Computed values

Ag$_{2}$AuIn [#139]
functional: mBEEF
density of electronic states g(E) within roughly 0.2 eV on either side of the Fermi level: 0.278 states/eV per atom
mean Fermi velocity ⟨v$_{F}$⟩: 11.88 10⁵ m/s

NiPtW [#107]
functional: vdW-DF3-opt1
density of electronic states g(E) within roughly 0.2 eV on either side of the Fermi level: 0.880 states/eV per atom
mean Fermi velocity ⟨v$_{F}$⟩: 3.716 10⁵ m/s

S$_{3}$TaTeW [#156]
functional: LDA
formation energy per atom: -0.89 eV per atom

ordered ZnS$_{0.2}$Se$_{0.8}$ [#160], +2.4% biaxial (11-20) strain at constant perpendicular cell length
functional: MACE-MPA-0+D3(BJ) (machine-learned potential)
strain energy E$_{s}$: 11.79 meV per atom
mean in-plane stress (negative in compression): 3.364 GPa

Ni6AlSi [P4/mmm]
functional: LDA
volume: 10.4 Å3/atom

AlGa$_{2}$InN$_{2}$P$_{2}$ [#6]
functional: MS1
formation energy referenced to the Amm2 phases of Ga$_{3}$AlN$_{2}$P$_{2}$ and In$_{3}$AlN$_{2}$P$_{2}$: 15.31 meV per atom

CsScTe$_{2}$ [#194]
functional: PBEsol
m$_{e}$*: 0.53 m_e

Au$_{9}$NiPt$_{2}$ [#12], under biaxial strain of -1.5% in the (001) plane
functional: PET-OMat-S (machine-learned potential)
remark: without LO-TO splitting
maximum zone-center phonon frequency (no LO-TO splitting): 163 1/cm

ordered Sn$_{0.375}$Si$_{0.125}$Ge$_{0.5}$ [#8]
functional: LDA
density of electronic states g(E) within roughly 0.2 eV on either side of the Fermi level: 0.072 states/eV per atom

In2BrCl [Pm]
functional: SevenNet-l3i5 (machine-learned potential)
largest normal-mode wavenumber at the simulation cell's Brillouin-zone center: 123.8 1/cm
formation energy referenced to the Cmcm phases of InCl and InBr: 3.545 meV per atom

ordered Si$_{0.5}$Sn$_{0.5}$ [#187]
functional: LDA
volume: 26.1 Å3/atom

AlBP$_{2}$ [#31]
functional: PBEsol
volume: 15.5 Å3/atom

ordered Zr$_{2}$Ge$_{0.5}$Si$_{0.5}$ [#97], -4.5% biaxial (100) strain at constant perpendicular cell length
functional: MACE-MPA-0 (machine-learned potential)
remark: without LO-TO splitting
maximum zone-center phonon frequency (no LO-TO splitting): 300 1/cm

gallium mononitride [#136]
functional: PBEsol
calculated E$_{g}$^dir: 1.903 eV
measured: GaN (2H, P63mc): band gap 3.4 eV

platinum [#225]
functional: optB88-vdW
volume: 15.8 Å3/atom
measured: volume 15.09 Å³/atom (diffraction)

Se$_{2}$TeZn$_{3}$ [#25]
functional: PBEsol
transverse sound velocity v$_{t}$ of the polycrystalline aggregate: 2.208 km/s
θ$_{D}$ from the mean sound velocity: 254.2 K